{"compound": "GeCO4", "space_group": "P21", "method": "PBE+D3", "theoretical electronic band gap [eV]": 3.5}
{"compound": "Ta2WCN2", "space_group": "P3m1, No. 156", "method": "MS2", "theoretical electronic band gap [eV]": 0.0}
{"compound": "IrRu3", "space_group": "R-3m, No. 166", "method": "DFT (PBEsol)", "electronic density of states near the Fermi level (within about 0.2 eV) [states/eV per atom]": 1.018, "⟨vF⟩ [10⁵ m/s]": 6.055}
{"compound": "TiTaTe4", "space_group": "P-3m1, No. 164", "system": "ε = -4.5% along [11-20], all other strain components zero", "method": "PBE+D3(BJ)", "theoretical electronic band gap [eV]": 0.0}
{"compound": "WN", "space_group": "P63mc, No. 186", "method": "DFT (PBEsol)", "length of lattice vector a [Å]": 2.887, "c [Å]": 6.409, "mass density [g cm⁻³]": 14.20, "⟨dNN⟩ [Å]": 1.989, "experiment": "WN (phase not stated): density = 15940 kg/m³"}
{"compound": "YPtCu4", "space_group": "F-43m, No. 216", "method": "DFT-LDA", "average volume per atom [A^3/atom]": 14}
{"compound": "fcc Na", "method": "DFT (PBEsol)", "mass density [g cm⁻³]": 1.049, "experiment": "Na (bcc, Im-3m): density = 0.972 g/cm³ (273 K)"}
{"compound": "Si3C2Ge", "space_group": "I-4m2, No. 119", "system": "+1.6% [110] uniaxial strain", "method": "vdW-DF", "electronic density of states near the Fermi level (within about 0.2 eV) [states/eV per atom]": 0.198}
{"compound": "Ga2O3", "space_group": "Ia-3", "method": "DFT (PBE)", "average volume per atom [A^3/atom]": 10, "experiment": "Ga2O3 (C2/m): volume = 10.44 Å³/atom (273 K, diffraction)"}
{"compound": "InGaAsP", "space_group": "Pmm2, No. 25", "method": "PET-OMAD-S (machine-learned potential)", "Hill shear modulus [GPa]": 32.07, "Young's modulus (Voigt–Reuss–Hill average) [GPa]": 82.47}
{"compound": "In4SbP3", "space_group": "P-43m, No. 215", "method": "SevenNet-l3i5 (machine-learned potential)", "average volume per atom [A^3/atom]": 29}
{"compound": "defect chalcopyrite ZnGa2S4", "space_group": "I-4, No. 82", "system": "ε_biax = -2% in the (001) plane", "method": "r2SCAN meta-GGA", "conduction-band effective mass [mₑ]": 0.25}
{"compound": "AuGaAl", "space_group": "F-43m, No. 216", "system": "in the unit cell of CuGaAl", "method": "DFT (PBEsol)", "electronic density of states near the Fermi level (within about 0.2 eV) [states/eV per atom]": 0.257, "⟨vF⟩ [10⁵ m/s]": 12.16, "Hill shear modulus [GPa]": 28.68, "Young's modulus (Voigt–Reuss–Hill average) [GPa]": 82.56, "elastic stiffness coefficient c11 [GPa]": 252.3, "elastic stiffness coefficient c12 [GPa]": 214.9}
{"compound": "ScInN2", "space_group": "Cmmm, No. 65", "method": "PET-OMat-S (machine-learned potential)", "B0 [GPa]": 179}
{"compound": "TiVO4", "space_group": "Pc, No. 7", "method": "DFT (PBEsol)", "electronic density of states near the Fermi level (within about 0.4 eV) [states/eV per atom]": 0.381, "spin polarisation of the electronic states near the Fermi level [%]": 82.43, "maximum atom-resolved spin moment [μB]": 0.922}
{"compound": "Ga2AlAs3", "space_group": "P63mc, No. 186", "method": "r2SCAN meta-GGA", "harmonic average of the effective mass of holes over crystal directions [mₑ]": 0.189}